First-principles data

- NiGeO3 [R-3, No. 148], R-3-type order, 62% pairs of dissimilar atoms: Hartree-Fock (remark: not the ground state) maximum local spin moment 1.891 μ_B
- Sc2IrCo [I41/amd, No. 141]: r²SCAN (remark: doubtful: it includes the strain energy of another functional's geometry) ΔE_f -0.75 eV/atom
- Ca4Cu8PbGeAs6 [I-42m, No. 121]: vdW-DF (remark: doubtful: it includes the strain energy of another functional's geometry) ΔE_f -0.37 eV/atom
- BaCuZn2 [R-3m]: r²SCAN average DOS within approximately ±0.2 eV of the Fermi level 0.619 states/eV per atom, average electron speed at the Fermi level 5.276 10⁵ m/s, energy difference ΔE with respect to the Cmcm phase 17.85 meV/atom
- rock-salt RbCl [Fm-3m]: SevenNet-0 (machine-learned potential) V/N 37.8 Å^3/atom [measured: volume 35.60 Å³/atom (diffraction)]
- Hf4Ni3Zn [P4/mmm, No. 123]: SevenNet-l3i5 (machine-learned potential) ΔE_f -0.38 eV/atom
- MgGeAs2 [I-42d, No. 122], +2.4% equibiaxial strain in (100), other strain components zero: PBE0-1/3 computed lowest direct bandgap 2.308 eV
- Rb2Se5 [C2/m]: B1WC computed bandgap energy 1.69 eV
- FeB-type TiSi [Pnma, No. 62], sheared by +4.5% between the [001] and [010] axes: HSE12s computed bandgap energy 0.00 eV [measured: unstrained TiSi (Pnma): band gap 0 eV (metallic, no gap)]
- BaVAsO6 [P-31m, No. 162]: HSE ΔE_f -2.24 eV/atom
- chalcopyrite-type CuPN2, biaxially strained by -1.2% in the (001) plane: HSE computed bandgap energy 3.38 eV
- alpha-CF4, at a pressure of 1.5 GPa: LDA V/N 9.4 Å^3/atom [measured: CF4 (C2/c) at ambient pressure: volume 13.32 Å³/atom (diffraction)]
- InMnVF6 [P312, No. 149], uniaxial ε_[11-20] = -3.6%, ε_⊥ = 0: rMS-RPBEl maximum local spin moment 4.606 μ_B
- Hf2TaS2Se4 [P3m1], +1.6% uniaxial strain along [0001], other dimensions held: MS-PBEl average DOS within approximately ±0.2 eV of the Fermi level 0.291 states/eV per atom
- Nb2V3Fe [R-3m, No. 166]: LDA average DOS within approximately ±0.2 eV of the Fermi level 0.949 states/eV per atom
- SiO2 [P21/c, No. 14]: DD-PBE0 computed lowest direct bandgap 9.991 eV [measured: SiO2 (P42/mnm): optical gap 8.75 eV (single crystal, 290 K, optical absorption threshold)]